Simulation summary

Task: estimate the PBEsol result for PbHgS<sub>2</sub> [R-3m, #166] (P = 1.5 GPa).
Answer: volume 22.4 Å³ per atom

Task: estimate the MACE-MPA-0 (machine-learned potential) result for CrZn [Pm-3m].
Answer: volume 14.4 Å³ per atom

Q: What does MEAM (force field) give for Fe3Pt [P2/m]?
A: The volume is 12.6 Å³ per atom.
Measurements on Fe3Pt (Pm-3m) find a volume of 14.49 Å³/atom (diffraction).

Task: estimate the r²SCAN result for OsRhPtNi [Pmmm, #47] (+3.6% isotropic strain within the (010) plane).
Answer: volume 14.0 Å³ per atom

Task: estimate the HSE06 result for MoPd8 [I4/mmm] (+0.75% biaxial strain in the (001) plane).
Answer: volume 14.9 Å³ per atom

Task: estimate the PET-OMat-S+D3(BJ) (machine-learned potential) result for ZrSn<sub>2</sub>PtSe<sub>8</sub> [P2/m, #10].
Answer: volume 24.4 Å³ per atom

Task: estimate the PBEsol result for Ca<sub>4</sub>H<sub>6</sub>BrCl [C2/m, #12] (under uniaxial strain of -3% in the [010] direction).
Answer: volume 13.8 Å³ per atom

Task: estimate the PET-OMat-S (machine-learned potential) result for HgMg<sub>3</sub>S<sub>3</sub>Te [R3m, #160].
Answer: volume 26.2 Å³ per atom

Q: What does r2SCAN+rVV10 give for SnSe<sub>2</sub> [R-3m, #166]?
A: The volume is 26.6 Å³ per atom.
When SnSe2 (P-3m1) is measured, the volume is 25.74 Å³/atom (diffraction).

Task: estimate the PBEsol result for NaLi<sub>2</sub>Rh<sub>3</sub>S<sub>6</sub> [R-3, #148] (under uniaxial strain of -0.8% in the [0001] direction).
Answer: volume 16.1 Å³ per atom

Task: estimate the r2SCAN+D3(BJ) result for TiPt2SSe5 [P3m1] (+3% biaxial strain in the (0001) plane).
Answer: volume 21.5 Å³ per atom

Q: What does PBEsol give for LaCuAuGa<sub>2</sub> [I-4m2, #119]?
A: The volume is 19.2 Å³ per atom.